Simulation summary

## LiH<sub>2</sub>AsO<sub>4</sub> (lithium dihydrogen arsenate) in Pna2<sub>1</sub>, No. 33
r2SCAN meta-GGA results
avg. on-site spring constant k of Li: 72 N/m
avg. on-site spring constant k of H: 184 N/m
avg. on-site spring constant k of As: 833 N/m
avg. on-site spring constant k of O: 337 N/m

## MoErSr<sub>2</sub>O<sub>6</sub> in P2<sub>1</sub>/c, No. 14
r2SCAN+U and HSE06 results
static dielectric constant ε<sub>0</sub>: 27

## ZnSeO<sub>3</sub> (zinc selenite) in Pnma, No. 62
r2SCAN meta-GGA results
formation energy: -1.1 eV per atom
experimental value: ZnSeO3 (phase not stated): formation enthalpy -155.9 kcal/mol (298 K)

## ZnS<sub>2</sub>O<sub>7</sub> (zinc pyrosulfate) in P-1, No. 2
r2SCAN meta-GGA results
frequency-pressure slope of the highest phonon mode: 1.8 cm-1/GPa
Grüneisen constant of the highest-frequency vibration: 0.03
modulus of volume elasticity: 26 GPa

## Mn<sub>2</sub>Ta in P6<sub>3</sub>/mmc, No. 194
r2SCAN meta-GGA results
phonon cutoff frequency: 371 1/cm
mean phonon frequency: 190 1/cm
Debye temp. (from avg. phonon frequency): 365 K
largest gap in the phonon spectrum: 0 1/cm
zero-point energy correction: 35.3 meV atom⁻¹
c<sub>V</sub>(298 K): 0.238 kJ/(kg K)
experimental value: Debye temperature 370 K (polycrystal, calorimetric, low-temperature)

## MgK<sub>2</sub>B<sub>4</sub>N<sub>4</sub>H<sub>20</sub> in I4<sub>1</sub>/a, No. 88, conduction-band electrons
r2SCAN with spin–orbit coupling results
maximum power factor divided by relaxation time at 300 K: 4.2 ×10¹⁰ W/(m K² s)
maximum power factor divided by relaxation time at 600 K: 10 ×10¹⁰ W/(m K² s)
maximum power factor divided by relaxation time at 900 K: 14 ×10¹⁰ W/(m K² s)

## rhombohedral chromic iodide, at 300 K
r2SCAN+U+rVV10 results
median group velocity of heat-carrying phonons along the direction of lowest thermal conductivity: 1.0 km s⁻¹
κ-weighted median phonon lifetime for transport along the least conductive direction: 25 ps

## NbS2F2 in P-1
r2SCAN+rVV10 results
vibrational contribution to the free energy at 50 K: 55 meV atom⁻¹
vibrational contribution to the free energy at 100 K: 53 meV atom⁻¹
vibrational contribution to the free energy at 200 K: 43 meV atom⁻¹
vibrational contribution to the free energy at 298 K: 25 meV atom⁻¹
vibrational contribution to the free energy at 600 K: -70 meV atom⁻¹
vibrational contribution to the free energy at 1000 K: -254 meV atom⁻¹

## Ti<sub>4</sub>CN<sub>3</sub> in P2/c, No. 13
DFT (PBEsol) results
highest phonon energy ħω_max: 85 meV

## Al<sub>3</sub>Pt<sub>2</sub> in P-3m1, No. 164
r2SCAN meta-GGA results
phonon cutoff frequency: 402 1/cm
mean phonon frequency: 212 1/cm
Debye temp. (from avg. phonon frequency): 407 K
largest gap in the phonon spectrum: 12 1/cm
zero-point energy correction: 39.4 meV atom⁻¹
c<sub>V</sub>(298 K): 0.239 kJ/(kg K)

## Mg<sub>2</sub>Ge<sub>2</sub>As<sub>3</sub>P in C2, No. 5
r2SCAN meta-GGA results
second-order elastic constant C<sub>11</sub>: 100 GPa
second-order elastic constant C<sub>12</sub>: 49.3 GPa
second-order elastic constant C<sub>13</sub>: 32.6 GPa
second-order elastic constant C<sub>22</sub>: 98.3 GPa
second-order elastic constant C<sub>23</sub>: 46.8 GPa
second-order elastic constant C<sub>33</sub>: 109 GPa

## NiLa<sub>4</sub>LiO<sub>8</sub> in Cmmm, No. 65
r2SCAN+U results
rms vibrational amplitude of Ni in the a direction at 298 K: 0.050 Å
r.m.s. amplitude of vibration of nickel parallel to the b axis at 298 K: 0.081 Å
rms thermal displacement of Ni atoms parallel to c at 298 K: 0.051 Å
rms vibrational amplitude of O in the a direction at 298 K: 0.096 Å
r.m.s. amplitude of vibration of oxygen parallel to the b axis at 298 K: 0.088 Å
rms thermal displacement of O atoms parallel to c at 298 K: 0.100 Å

## HfZrO<sub>4</sub> (hafnium zirconate) in P-4m2, No. 115, conduction-band electrons
HSE06 with spin–orbit coupling results
Seebeck coefficient α for a doping density of 1e+18/cm³ at 900 K: -722 μV/K
Seebeck coefficient α for a doping density of 1e+19/cm³ at 900 K: -525 μV/K
Seebeck coefficient α for a doping density of 1e+20/cm³ at 900 K: -334 μV/K
Seebeck coefficient α for a doping density of 1e+21/cm³ at 900 K: -180 μV/K

## NaHF<sub>2</sub> (sodium acid fluoride) in R-3m, No. 166
HSE06 hybrid DFT results
high-frequency dielectric constant: 1.66
refractive index n: 1.29
refractive index anisotropy (Δn): 0.074
optical reflectivity at photon energies below E<sub>g</sub>: 0.016
electronic polarizability: 2.01 Å³ per formula unit
experimental value: refractive index 1.33 (single crystal, at 589 nm, along c)

## SnTl<sub>2</sub>F<sub>6</sub> in P-3m1, No. 164
r2SCAN meta-GGA results
1D u<sub>rms</sub>(Tl) at 0 K: 0.048 Å
1D u<sub>rms</sub>(Sn) at 0 K: 0.039 Å
1D u<sub>rms</sub>(F) at 0 K: 0.077 Å

## BaN<sub>3</sub>Cl in P2<sub>1</sub>/m, No. 11
r2SCAN meta-GGA results
avg. on-site spring constant k of Ba: 77 N/m
avg. on-site spring constant k of N: 691 N/m
avg. on-site spring constant k of Cl: 50 N/m

## GeSbSe in Pnna, No. 52, at 600 K
r2SCAN+rVV10 results
frequency ω at which the normalized cumulative κ<sub>L</sub> of 100 nm grains reaches 50%: 30 1/cm
frequency ω at which the normalized cumulative κ<sub>L</sub> of 100 nm grains reaches 90%: 96 1/cm

## KBePO<sub>4</sub> (potassium beryllium phosphate) in Pna2<sub>1</sub>, No. 33, conduction-band electrons
r2SCAN with spin–orbit coupling results
Seebeck coefficient α for a doping density of 1e+18/cm³ at 600 K: -508 μV/K
Seebeck coefficient α for a doping density of 1e+19/cm³ at 600 K: -312 μV/K
Seebeck coefficient α for a doping density of 1e+20/cm³ at 600 K: -134 μV/K

## TiAl<sub>2</sub>MgO<sub>6</sub> in R3, No. 146
r2SCAN meta-GGA results
highest polar longitudinal optical phonon frequency: 839 1/cm

## SnHgCu<sub>2</sub>SeS<sub>3</sub> in Cm, No. 8, conduction-band electrons
HSE06 with spin–orbit coupling results
Seebeck coefficient α for a doping density of 1e+18/cm³ at 900 K: -291 μV/K
Seebeck coefficient α for a doping density of 1e+19/cm³ at 900 K: -185 μV/K
Seebeck coefficient α for a doping density of 1e+20/cm³ at 900 K: -79 μV/K

## anti-La2O3-type Mg<sub>3</sub>Sb<sub>2</sub>
r2SCAN+rVV10 results
phonon cutoff frequency: 305 1/cm
maximum ω<sub>LO</sub>(Γ): 269 1/cm
mean phonon frequency: 155 1/cm
Debye temp. (from avg. phonon frequency): 297 K
largest gap in the phonon spectrum: 0 1/cm
zero-point energy correction: 28.8 meV atom⁻¹
experimental value: Debye temperature 241 K (single crystal, calorimetric, T^3 term of low-temperature heat capacity)

## PdAlCr4S8 in I-4m2
r2SCAN and PBEsol+U results
second-order elastic constant C<sub>11</sub>: 164 GPa
second-order elastic constant C<sub>12</sub>: 72.7 GPa
second-order elastic constant C<sub>13</sub>: 69.1 GPa
second-order elastic constant C<sub>33</sub>: 128 GPa
second-order elastic constant C<sub>44</sub>: 41.5 GPa
second-order elastic constant C<sub>66</sub>: 43.6 GPa

## HfZn2Sn in P4/mmm
r2SCAN meta-GGA results
superconducting critical temperature T<sub>c</sub> at μ* = 0.10: 0.17 K
superconducting critical temperature T<sub>c</sub> at μ* = 0.16: 0.00 K

## rhombohedral perovskite mercury titanate in R-3c, No. 167
r2SCAN with spin–orbit coupling results
electrical conductivity per relaxation time σ/τ of the undoped material at 900 K: 0.00014 ×10¹⁸ per Ω m s

## Na2Cu(OH)4 in Pna21
r2SCAN meta-GGA results
vibrational contribution to the free energy at 50 K: 147 meV atom⁻¹
vibrational contribution to the free energy at 100 K: 146 meV atom⁻¹
vibrational contribution to the free energy at 200 K: 138 meV atom⁻¹
vibrational contribution to the free energy at 298 K: 123 meV atom⁻¹
vibrational contribution to the free energy at 600 K: 48 meV atom⁻¹
vibrational contribution to the free energy at 1000 K: -99 meV atom⁻¹

## Ru<sub>2</sub>Sr<sub>2</sub>O<sub>7</sub> in Fd-3m, No. 227
r2SCAN meta-GGA results
magnetization M: 0.0 Bohr magnetons per atom

## Cd<sub>4</sub>HgSe<sub>5</sub> in R3m, No. 160, at 300 K
r2SCAN+rVV10 results
50% thermal conductivity accumulation frequency: 38 1/cm
90% thermal conductivity accumulation frequency: 93 1/cm

## PtGeSe<sub>3</sub> in C2/m, No. 12
r2SCAN+rVV10 results
remark: without LO-TO splitting
ω<sub>max</sub>(Γ): 310 1/cm

## ZrSrGe<sub>2</sub>O<sub>7</sub> in C2, No. 5, at 300 K
r2SCAN meta-GGA results
cubic anharmonic force as a percentage of the harmonic force at classical thermal displacements: 15
percentage contribution of four-phonon processes to the scattering of heat-carrying phonons: 20
percent of lattice heat conduction due to interband phonon tunneling: 15

## BaSbF<sub>5</sub> in Pbcm, No. 57
r2SCAN meta-GGA results
average vibrational frequency of the barium atoms: 103 1/cm
average vibrational frequency of the antimony atoms: 164 1/cm
average vibrational frequency of the fluorine atoms: 253 1/cm

## SnNi<sub>4</sub>Zr in F-43m, No. 216
r2SCAN meta-GGA results
frequency-pressure slope of the highest phonon mode: 4.2 cm-1/GPa
Grüneisen constant of the highest-frequency vibration: 2.19
min. Grüneisen γ (modes ≥ 50 cm-1): 1.5
modulus of volume elasticity: 180 GPa

## L12 Pd<sub>3</sub>Sc
r2SCAN meta-GGA results
electron-phonon interaction constant λ<sub>el</sub>-ph: 0.25
proportion of the total e-ph coupling strength λ carried by the three lowest-lying branches: 47 %
T<sub>c</sub>: 0.00 K
superconducting critical temperature T<sub>c</sub> (anisotropic calculation): 0.00 K
electronic heat capacity coefficient renormalised by electron-phonon coupling: 7.3 mJ/(K² mol of formula units)
spin-summed density of states at the Fermi energy: 0.62 per eV per atom